First-principles data

At the optB86b-vdW level, Al5 Er3 O12 [Ia-3d] shows a longitudinal sound speed cl of 7.19 km s⁻¹, a transverse sound speed cT of 4.13 km s⁻¹ and a Debye characteristic temperature of 619 K. When it is measured, the Debye temperature is 630 K.
At the PBEsol-1/2 level, Br1 La1 O1 [P4/nmm] (on the r2SCAN structure) shows a calculated min. direct gap of 5.69 eV. Measurements on Br1 La1 O1 (P4/nmm) find a band gap of 5.35 eV (powder, diffuse reflectance).
At the hybrid DFT (HSE06) level, chalcopyrite ZnGeP2 [I-42d] shows a bulk modulus K of 83 GPa. In experiments on it, the bulk modulus is 79 GPa (energy-dispersive x-ray diffraction in a diamond anvil cell).
According to HSE06+D3, YbAgGe [P-62m] has a bulk modulus K of 76 GPa.
According to DFT-PBE, Ba1 Hg1 S2 [Pmc21] has an a of 4.269 Å, a b-axis length of 14.577 Å and a c of 7.435 Å. In experiments on it, a = 4.217, b = 14.409, c = 7.335 Å (296 K, diffraction, on the paper's own axes).
At the hybrid DFT (HSE06) level, Ir1 Mn1 Sn1 [F-43m] shows an a of 6.170 Å. As measured, it has a = 6.182 Å (diffraction).
According to LAK, cubic CaZrO3 [Pm-3m] has an a of 4.138 Å. In experiments on CaZrO3 (Pm-3m), a = 4.02 Å (diffraction).
At the revPBE+D3 level, wurtzite ZnO shows a bulk modulus K of 133 GPa. Experimentally, it has a bulk modulus of 143.6 GPa (ultrasonics).
According to r2SCAN0, As2 Ge1 Mn1 [I-42d] (on the r2SCAN structure) has a calculated bandgap energy of 2.46 eV.
According to PET-OMATPES (a learned potential that was trained on r2SCAN), at its own relaxed structure and not DFT's, Ba2 O4 Ti1 [P21/c] has a ΔEf of -3.30 eV/atom. Experiment gives Ba2 O4 Ti1 (P21/c) a formation enthalpy of -2233.4 kJ/mol (monoclinic, 298 K).
According to DFT (r2SCAN), O3 Tl2 [Ia-3] has a cell volume per atom of 14.9 A^3/atom. Experimentally, O3 Tl2 (Ia-3) has a volume of 14.65 Å³/atom (diffraction).
At the B3LYP level, B4 W1 [P63/mmc] shows an a of 2.970 Å and a c of 10.957 Å.